{"compound": "Ba2MgS4Sr", "space_group": "P2/m", "method": "r²SCAN", "cell volume per atom [A^3/atom]": 27.6}
{"compound": "Ag3Au5Al6", "space_group": "Amm2", "system": "at 2.5 GPa", "method": "GGA-PBEsol", "cell volume per atom [A^3/atom]": 15.9}
{"compound": "Zr2Cu", "space_group": "I4/mmm", "method": "r²SCAN", "cell volume per atom [A^3/atom]": 19.3, "experimental value": "volume 19.33 Å³/atom (diffraction)"}
{"compound": "ordered CdSe0.5S0.25Te0.25", "space_group": "P1", "system": "P1 ordered phase, 60% dissimilar pairs", "method": "GGA-PBEsol", "remark": "doubtful: it relaxed to a cell whose proportions differ from the given one's by over 8%", "cell volume per atom [A^3/atom]": 28.7}
{"compound": "CaCo2MgSi2", "space_group": "P-3m1", "system": "at 9 gigapascals", "method": "GGA-PBEsol", "cell volume per atom [A^3/atom]": 14.4}
{"compound": "Ag2Si3", "space_group": "P63/mmc", "method": "GGA-PBEsol", "cell volume per atom [A^3/atom]": 17.9}
{"compound": "HgPbS2", "space_group": "P4/mmm", "method": "r²SCAN", "cell volume per atom [A^3/atom]": 24.7}
{"compound": "ordered AlAs0.8Sb0.2", "space_group": "Imm2", "system": "biaxially strained by +1.2% in the (001) plane", "method": "HSE", "cell volume per atom [A^3/atom]": 24.3}